Computed values

r2SCAN predicts that L10 TiIr has a cell volume per atom of 14.9 Å^3/atom. Experimentally, it has a volume of 15.21 Å³/atom (diffraction). HSE06 predicts that ordered Ta$_{0.5}$Nb$_{0.5}$O$_{2}$ (space group C2/m) has a theoretical VBM–CBM gap of 0.84 eV. r2SCAN+rVV10 predicts that ZrNi$_{6}$In$_{2}$Ga$_{4}$ (space group P6/mmm) has a formation energy from the elements of -0.38 eV/atom. r2SCAN+rVV10 predicts that the (21$\bar{3}$0) AcSi$_{2}$ surface (space group P6/mmm) has an E$_{vac}$ − E$_{F}$ of 3.59 eV.